DFT results

Crystal; Space group; System; Theory; Remark; Result; lab value
rubidium manganese mercury chloride Rb2MnHgCl6; R-3; -; DFT (r2SCAN); not the ground state; "unit-cell edge length a 7.324 angstrom; cell length c 17.64 angstrom"; -
Mg5AgSn4; P4/mmm; -; DFT (r2SCAN); -; "unit-cell edge length a 3.357 angstrom; cell length c 19.90 angstrom; crystallographic density Dx 5.213 g/cm^3; ⟨dNN⟩ 3.070 angstrom; shortest interatomic distance d_min 2.865 angstrom"; -
TiNbMo5; Fmm2; -; DFT (r2SCAN); -; "unit-cell edge length a 3.166 angstrom; length of lattice vector b 4.530 angstrom; cell length c 31.35 angstrom"; -
Cu2CdSiTe4; Fmm2; -; hybrid DFT (HSE06); doubtful: a label or description may not fit the structure that was computed; "unit-cell edge length a 8.712 angstrom; length of lattice vector b 8.715 angstrom"; -
intermetallic ZrTaCo4; F-43m; substitutional iridium impurity at the cobalt site (Ir_Co), 1-in-16 replacement; DFT (r2SCAN); -; "unit-cell edge length a 6.884 angstrom; average bond length at the dopant site (6 nearest neighbors) 2.501 angstrom; ΔV/V (per-atom volumes) 1.751 %"; -
TaPd12Sn3; P4/mmm; -; DFT (r2SCAN); -; "unit-cell edge length a 3.980 angstrom; cell length c 15.97 angstrom"; -
ordered Mg0.25Hg0.5Zn0.25S; R3m; substitutional gold impurity at the zinc site (Au_Zn), 1-in-4 replacement; DFT (r2SCAN); -; "unit-cell edge length a 4.058 angstrom; cell length c 39.75 angstrom; average bond length at the dopant site (4 nearest neighbors) 2.496 angstrom; ΔV/V (per-atom volumes) 0.662 %"; -
Ga4NPAs2; Amm2; substitutional silicon impurity at the arsenic site (Si_As), 1-in-8 replacement; DFT (r2SCAN); -; "unit-cell edge length a 3.761 angstrom; length of lattice vector b 7.511 angstrom; cell length c 10.73 angstrom; average bond length at the dopant site (4 nearest neighbors) 2.375 angstrom; ΔV/V (per-atom volumes) -0.212 %"; -
KCeSiS4; P2_1/m; substitutional nitrogen impurity at the sulfur site (N_S) (site 2 of 3), N doping level: 6.25%; DFT (PBEsol); -; "unit-cell edge length a 6.331 angstrom; length of lattice vector b 6.461 angstrom; cell length c 8.587 angstrom; ⟨dNN⟩ at the dopant site 1.682 angstrom; ΔV/V (per-atom volumes) -2.459 %"; -
iron oxide Fe3O4; Amm2; substitutional beryllium impurity at the iron site (Be_Fe) (site 1 of 2), 1-in-18 replacement; DFT (r2SCAN); -; "unit-cell edge length a 9.840 angstrom; length of lattice vector b 2.783 angstrom; cell length c 9.805 angstrom; ΔV/V (per-atom volumes) -0.218 %"; -
ordered Sb2Se0.5Te2.5; -; ultrathin sheet; DFT (PBEsol); -; "unit-cell edge length a 4.197 angstrom; length of lattice vector b 7.265 angstrom; thickness between the outermost atoms 7.345 angstrom"; -
GaB5P6; P1; -; DFT (r2SCAN); -; "unit-cell edge length a 3.281 angstrom; length of lattice vector b 5.484 angstrom; cell length c 8.791 angstrom"; -
In5N4P; Cm; -; DFT (r2SCAN); -; "unit-cell edge length a 6.300 angstrom; length of lattice vector b 3.636 angstrom; cell length c 15.29 angstrom"; -
body-centered cubic V; -; -; DFT (r2SCAN); -; unit-cell edge length a 2.982 angstrom; a = 3.024 Å (bcc)
nickel aluminum carbide Ni9Al3C; P4/mmm; substitutional lead impurity at the aluminum site (Pb_Al) (site 1 of 2), Pb doping level: 16.7%; DFT (r2SCAN); -; "unit-cell edge length a 3.692 angstrom; cell length c 10.62 angstrom; average bond length at the dopant site (12 nearest neighbors) 2.617 angstrom; ΔV/V (per-atom volumes) 3.409 %"; -
SrI2; R-3m; -; HSE06+D3; -; "unit-cell edge length a 4.800 angstrom; cell length c 42.83 angstrom; crystallographic density Dx 3.980 g/cm^3; ⟨dNN⟩ 3.293 angstrom; mean interlayer spacing ⟨d⟩ 7.138 angstrom"; SrI2 (Pbca): density = 4.42 g/cm³
zirconium titanium nitride ZrTi6N7; R-3m; -; DFT (PBEsol); -; "unit-cell edge length a 3.011 angstrom; cell length c 51.67 angstrom"; -
cadmium tin telluride Cd3SnTe4; I-42m; substitutional aluminum impurity at the tin site (Al_Sn), 1-in-4 replacement; DFT (r2SCAN); -; "unit-cell edge length a 6.703 angstrom; cell length c 13.24 angstrom; average bond length at the dopant site (4 nearest neighbors) 2.709 angstrom; ΔV/V (per-atom volumes) -2.030 %"; -
PtCu3; Pm-3m; Na substituting for Pt, 12.5% Na; DFT (r2SCAN); -; "unit-cell edge length a 3.697 angstrom; average bond length at the dopant site (12 nearest neighbors) 2.650 angstrom; ΔV/V (per-atom volumes) 0.654 %"; -
intermetallic Mg3Au12In; P4/mmm; -; DFT (r2SCAN); -; "unit-cell edge length a 4.099 angstrom; cell length c 16.73 angstrom"; -
NaHSe; Ama2; -; hybrid DFT (HSE06); -; "unit-cell edge length a 7.588 angstrom; length of lattice vector b 6.536 angstrom; cell length c 6.197 angstrom"; -
tetragonal perovskite KNbO3; -; substitutional chromium impurity at the niobium site (Cr_Nb), Cr doping level: 16.7%; DFT (r2SCAN); doubtful: the cells may differ in a second way, such as a distortion that only some of them made, so their differences needn't come from the stated change; "unit-cell edge length a 3.946 angstrom; cell length c 4.126 angstrom; ΔV/V (per-atom volumes) -0.979 %"; -
calcium bismuth oxide CaBi2O4; C2/m; substitutional magnesium impurity at the bismuth site (Mg_Bi), 1-in-8 replacement; DFT (r2SCAN); -; "unit-cell edge length a 11.23 angstrom; length of lattice vector b 3.505 angstrom; cell length c 6.452 angstrom; average bond length at the dopant site (3 nearest neighbors) 2.032 angstrom; ΔV/V (per-atom volumes) -2.417 %"; -
ordered MoS1.25Se0.5Te0.25; -; ultrathin sheet; DFT (r2SCAN); -; "unit-cell edge length a 3.263 angstrom; length of lattice vector b 11.26 angstrom; thickness between the outermost atoms 3.671 angstrom"; -
tetradymite-type Sb2SeTe2; -; -; rVV10; -; "unit-cell edge length a 4.302 angstrom; cell length c 30.25 angstrom"; a = 4.178, c = 29.896 Å (rhombohedral tetradymite, 300 K, hexagonal setting, powder XRD)
rhodium tin telluride RhSnTe; P2_1/c; -; DFT (r2SCAN); -; "unit-cell edge length a 6.727 angstrom; length of lattice vector b 6.639 angstrom; cell length c 6.816 angstrom; crystallographic density Dx 8.549 g/cm^3; ⟨dNN⟩ 2.634 angstrom; lattice parameter β (conventional cell) 117.0 °"; -
Nb4SiC2P; P-6m2; -; DFT (r2SCAN); -; "unit-cell edge length a 3.280 angstrom; cell length c 11.83 angstrom"; -
ordered Si0.5Ge0.3Sn0.2; Cm; -; DFT (r2SCAN); -; "unit-cell edge length a 13.42 angstrom; length of lattice vector b 4.036 angstrom; cell length c 9.906 angstrom; crystallographic density Dx 4.230 g/cm^3; ⟨dNN⟩ 2.425 angstrom; lattice parameter β (conventional cell) 119.3 °"; -
intermetallic ZrIrGa2; Cmcm; substitutional scandium impurity at the zirconium site (Sc_Zr), 1-in-8 replacement; DFT (r2SCAN); -; "unit-cell edge length a 4.230 angstrom; length of lattice vector b 9.724 angstrom; cell length c 6.466 angstrom; average bond length at the dopant site (15 nearest neighbors) 3.082 angstrom; ΔV/V (per-atom volumes) 0.023 %"; -
intermetallic MnRh2Al; Fm-3m; substitutional nickel impurity at the manganese site (Ni_Mn), 1-in-8 replacement; DFT (PBEsol); -; "unit-cell edge length a 5.950 angstrom; average bond length at the dopant site (8 nearest neighbors) 2.558 angstrom; ΔV/V (per-atom volumes) -0.376 %"; -
Tl2MnCl2Br4; I4/mmm; -; DFT (r2SCAN); -; "unit-cell edge length a 7.235 angstrom; cell length c 9.864 angstrom"; -
intermetallic CrCoPt2; P4/mmm; -; DFT (PBEsol); doubtful; "unit-cell edge length a 3.788 angstrom; cell length c 3.684 angstrom; crystallographic density Dx 15.74 g/cm^3; ⟨dNN⟩ 2.642 angstrom; mean interatomic distance between platinum and its 12 nearest neighbouring atoms 2.654 angstrom"; a = 3.819, c = 3.746 Å (diffraction)